Calculated properties

crystal & space group & theory & remark & formation energy per atom [eV atom⁻¹] & lab value \\
\hline
brookite (TiO$_{2}$) & - & DFT-PBE & doubtful: it includes the strain energy of another functional's geometry & -3.00 & formation enthalpy = -941.8 kJ/mol (brookite, 298 K) \\
GaAlPSb & P3m1 & DFT-PBE & - & -0.24 & - \\
TiCoCuNi & P4mm, No. 99 & PET-OMat-S (machine-learned potential) & - & -0.14 & - \\
Mg4ZnSe5 & C2/m & DFT-r2SCAN & doubtful: it includes the strain energy of another functional's geometry & -1.26 & - \\
Cd$_{3}$In$_{2}$GeO$_{8}$ & Cm, No. 8 & DFT (LDA) & - & -1.63 & - \\
MnGa & Pm-3m & DFT-r2SCAN & doubtful & -0.15 & - \\
ordered HgS$_{0.5}$Se$_{0.25}$Te$_{0.25}$ & P3m1, No. 156 & DFT-PBEsol & - & -0.18 & - \\
TiNbCo$_{6}$ & P4/mmm, No. 123 & DFT (LDA) & doubtful & -0.33 & - \\
Te$_{2}$Ta$_{2}$Se$_{9}$ & Fdd2, No. 43 & DFT-r2SCAN & doubtful: it includes the strain energy of another functional's geometry & -0.32 & - \\
ordered Ga$_{0.5}$Al$_{0.5}$N & P3m1, No. 156 & DFT-PBEsol & doubtful: it includes the strain energy of another functional's geometry & -0.98 & - \\
Mn$_{2}$FeCoNi$_{12}$ & I4/mmm, No. 139 & DFT-PBEsol & - & -0.06 & - \\
MoZrC2 & P3m1 & DFT-PBE & doubtful: it includes the strain energy of another functional's geometry & -0.04 & - \\
TaMoN2 & P-6m2 & revTPSS & - & -0.73 & - \\
Ca3BeF8 & Cmmm & PET-MAD-S 1.6 (machine-learned potential) & - & -3.78 & - \\
In$_{2}$GaAl$_{4}$As$_{7}$ & Imm2, No. 44 & PET-OMAD-S (machine-learned potential) & - & -0.34 & - \\
SrAg$_{2}$ & Fd$\bar{3}$m, No. 227 & MACE-MPA-0 (machine-learned potential) & - & -0.23 & - \\
BaTi$_{2}$HfO$_{6}$ & P4/mmm, No. 123 & MACE-MPA-0 (machine-learned potential) & - & -2.86 & - \\
ZrCo$_{3}$B$_{2}$ & P6/mmm, No. 191 & DFT (LDA) & doubtful: it includes the strain energy of another functional's geometry & -0.69 & - \\
In$_{3}$Ga$_{2}$AlSb$_{6}$ & C222, No. 21 & SevenNet-0 (machine-learned potential) & - & -0.13 & - \\
ordered ZnS$_{0.75}$Se$_{0.25}$ & P3m1, No. 156 & PET-MAD-S 1.6 (machine-learned potential) & - & -0.98 & - \\
Ni2In-type Mn2Sn & P63/mmc & RPBE & doubtful: it includes the strain energy of another functional's geometry & 0.18 & - \\
PtGe & I$\bar{4}$m2, No. 119 & DFT-PBE & - & -0.07 & PtGe (Pnma): formation enthalpy = -90.79 kJ/mol (direct synthesis calorimetry) \\
Li$_{2}$HfMoO$_{6}$ & C2, No. 5 & PW91 & doubtful: it includes the strain energy of another functional's geometry & -2.47 & - \\
SnZr$_{2}$MoS$_{8}$ & P3m1, No. 156 & rev-vdW-DF2 & - & -1.11 & - \\